DFT results

Within r²SCAN+D3(BJ), VSnS3Te [No. 156] is found to have a density of states N(E) averaged over approximately EF ± 0.2 eV of 0.610 states/eV per atom, a spin polarization near the Fermi level of 67.40 % and a largest local magnetic moment (spin contribution) of 1.484 μB.
Within TPSS, MgSc2In [Fm-3m] is found to have a density of states N(E) averaged over approximately EF ± 0.2 eV of 0.839 states/eV per atom and a mean Fermi speed of 2.433 10⁵ m/s.
Within HSE06, TiCuZnAl [No. 216] (using the TiPdZnAl cell parameters) is found to have a density of states N(E) averaged over approximately EF ± 0.2 eV of 0.372 states/eV per atom and a mean Fermi speed of 4.628 10⁵ m/s.
ZrV2B6 [No. 191] was studied in rMGGAC (remark: doubtful: the run may have ended in a false, metastable or unconverged electronic or spin state), where its density of states N(E) averaged over approximately EF ± 0.2 eV equals 0.497 states/eV per atom.
HfZrRu2Sb2 [No. 115] was studied in HSEsol, where its density of states N(E) averaged over approximately EF ± 0.2 eV equals 0.997 states/eV per atom, its VRH shear modulus G equals 44.39 GPa, its isotropic Young's modulus in the Voigt–Reuss–Hill (VRH) scheme equals 122.2 GPa, its stiffness matrix element C11 equals 211.4 GPa, its stiffness matrix element C12 equals 167.0 GPa and its stiffness matrix element C13 equals 118.9 GPa.
CrNi5 [No. 216] was studied in r²SCAN (remark: not the ground state), where its density of states N(E) averaged over approximately EF ± 0.2 eV equals 1.280 states/eV per atom, its spin polarization near the Fermi level equals -37.02 % and its largest local magnetic moment (spin contribution) equals 3.351 μB.
Within HSEsol, ZrNbV2Ge2 [No. 99] is found to have a density of states N(E) averaged over approximately EF ± 0.2 eV of 0.284 states/eV per atom.
Experimentally, FeB (Pnma) has an ordered moment of 1.1 μB (for Fe, 4 K, magnetisation). Within WC, FeB [No. 63] is found to have a density of states N(E) averaged over approximately EF ± 0.2 eV of 0.739 states/eV per atom, a mean Fermi speed of 2.970 10⁵ m/s, a spin polarization near the Fermi level of -45.06 % and a largest local magnetic moment (spin contribution) of 1.533 μB.